First-principles data

1. Mn4NaN4 [I4/m]: DFT-r2SCAN V/N 10.8 Å3/atom
2. Cu2Hf [I4/mmm], (103) surface plane: DFT-r2SCAN work function Φ 4.24 eV
3. Sn11AuBa4O16 [P1], (01-1) surface plane: DFT-r2SCAN E_surf 0.37 J/m^2
4. Sm2CuS [Cmcm]: DFT-r2SCAN rigidity modulus 31 GPa, Young's modulus E 83 GPa
5. Hf4MgN5 [C2/m], neutral vacancy on the N sublattice (VN), N-rich: DFT-r2SCAN formation energy E_f 3.94 eV
6. Cu2ZnSiTe3S [Cm], (11-1) surface: DFT-r2SCAN E_surf 0.41 J/m^2
7. La3BaTe4 [Cmmm]: DFT-PBEsol V/N 34.4 Å3/atom
8. Ni9Ge4B2 [I-42m]: DFT-r2SCAN compression modulus 189 GPa
9. SnRh [P2_13], nonmagnetic calculation: r²SCAN+rVV10 calculated density 10.84 g/cc, cohesive energy (E_coh) 5.10 eV atom⁻¹, DOS at EF 0.214 per eV per atom
10. ZrNb2C2 [R-3m]: DFT-r2SCAN rigidity modulus 133 GPa, Young's modulus E 333 GPa
11. GaVMn2 [Fm-3m]: DFT-r2SCAN maximum local magnetic moment 3.39 μB, magnetization 0.93 T, spin polarization ratio at the Fermi energy (absolute value) 6 % [experiment: ordered moment 1.28 μB (for Mn, with roughly 8% anti-site disorder, at 6 K, by neutron diffraction), net moment 0.47 μB/atom (at 5 K, on a polycrystal)]
12. Zn2GaPN4 [Pmn21]: r²SCAN+rVV10 rigidity modulus 107 GPa, Young's modulus E 272 GPa